Cu2AuSb (F-43m)
functional: DFT (r2SCAN)
mass per unit volume: 11.09 g cm⁻³
average nearest-neighbor distance: 2.789 angstrom
lattice parameter a: 6.440 angstrom
mean Cu-site bond distance (CN = 8): 2.789 angstrom

monoclinic PdNi2PtGe2Si2 (Pm, #6)
functional: DFT (PBEsol)
DOS within ~0.2 eV of EF: 0.252 states/eV per atom

alpha-GeSe (Pnma, #62)
functional: r2SCAN+rVV10
longest Se bond length in the first coordination shell: 2.562 angstrom

V3Al2N (P4132), on the lattice of V3Ga2N
functional: revPBE
DOS within ~0.4 eV of EF: 0.583 states/eV per atom

tetragonal Ge5SiN8 (I-4, #82), +2% biaxial strain in (001), no Poisson relaxation
functional: DFT (r2SCAN)
average electron effective mass: 0.24 mₑ

monoclinic SnBaS2 (P2_1/c, #14), uniaxially strained by +2% along [010]
functional: DFT (PBEsol)
hole effective mass (harmonic mean over directions): 0.388 mₑ
total energy per atom referenced to zero strain: 1.374 meV per atom
uniaxial stress σ (positive in tension): 0.765 GPa

hexagonal AlLuSc2O6 (P-6m2, #187), at 3 GPa
functional: DFT (r2SCAN)
V/N: 11.8 Å3/atom

rhombohedral In5PAsSb3 (R3m, #160)
functional: PET-MAD-S 1.6 (machine-learned potential)
frequency of the lowest Γ-point optical mode (negative values denote imaginary frequencies): 27.27 1/cm

orthorhombic Ge2Si3 (Imm2, #44), uniaxial ε_[001] = +1%, ε⊥ = 0
functional: DFT (PBEsol)
hole effective mass (harmonic mean over directions): 0.162 mₑ
total energy per atom referenced to zero strain: 0.865 meV per atom
uniaxial stress σ (positive in tension): 1.395 GPa

Hf2ZrTiSi4 (Pm), +1.6% biaxial strain in the (010) plane
functional: PET-OMAD-S (machine-learned potential)
V/N: 16.7 Å3/atom

tetragonal Fe (I4/mmm, #139), -1% biaxial strain parallel to (001)
functional: DFT (r2SCAN)
V/N: 11.2 Å3/atom
experiment: unstrained Fe (Im-3m): volume = 11.70 Å³/atom (8 K, diffraction)

GeSi3 (R3m), +1.5% biaxial strain in the (0001) plane, other dimensions held
functional: SevenNet-l3i5 (machine-learned potential)
frequency of the lowest Γ-point optical mode (negative values denote imaginary frequencies): 114.0 1/cm

cubic AlInO3 (Pm-3m, #221)
functional: SevenNet-0 (machine-learned potential)
frequency of the lowest Γ-point optical mode (negative values denote imaginary frequencies): -128.4 1/cm

tetragonal MoTiAg2O6 (P4/mmm, #123)
functional: DFT (PBE)
G_Hill: 76.04 GPa
VRH-averaged elastic modulus E: 199.6 GPa
elastic modulus C11: 352.4 GPa
elastic modulus C12: 101.6 GPa
elastic modulus C13: 101.2 GPa
elastic modulus C33: 291.3 GPa

CoBr2, two-dimensional crystal, εxx = +2.4%, other strain components zero, x ∥ shortest lattice vector
functional: PET-OMat-S (machine-learned potential)
total energy per atom referenced to zero strain: 2.440 meV per atom
uniaxial membrane stress (negative in compression): 0.786 N/m

Al2AsSb (R3m), -2% biaxial strain in the (11-20) plane
functional: PBE0
calculated minimum direct band gap: 1.671 eV

triclinic NbTaO5 (P1, #1), ordered P1 structure with 67% unlike-atom pairs
functional: optB88-vdW
formation energy from the elements: -3.11 eV/atom

trigonal MoSiC2 (P3m1, #156)
functional: PET-MAD-S 1.6 (machine-learned potential)
formation energy from the elements: 0.15 eV/atom

cubic Ga4ZnCdO8 (F-43m, #216), -3.6% biaxial strain in (110), no Poisson relaxation
functional: HSE06@PBE
calculated minimum direct band gap: 3.998 eV

alpha-TeO2 (P41212)
functional: DFT (PBEsol)
formation energy from the elements: -1.12 eV/atom
experiment: formation enthalpy = -77.1 kcal/mol (298 K)

hexagonal TlCuO2 (P6_3/mmc, #194)
functional: DFT (PBEsol)
mass per unit volume: 8.143 g cm⁻³
average nearest-neighbor distance: 1.925 angstrom
lattice parameter a: 3.480 angstrom
lattice parameter c: 11.66 angstrom
mean Tl-site bond distance (CN = 6): 2.298 angstrom

orthorhombic AlBAs2 (Amm2, #38)
functional: PET-OMAD-S (machine-learned potential)
remark: doubtful: it includes the strain energy of another functional's geometry
formation energy from the elements: 0.46 eV/atom

tetragonal Ca2H2ClBr (P4mm, #99)
functional: optB88-vdW
formation energy from the elements: -1.80 eV/atom

WSeTe, two-dimensional crystal
functional: DFT (PBE)
remark: doubtful
E_vac − E_CBM: 3.23 eV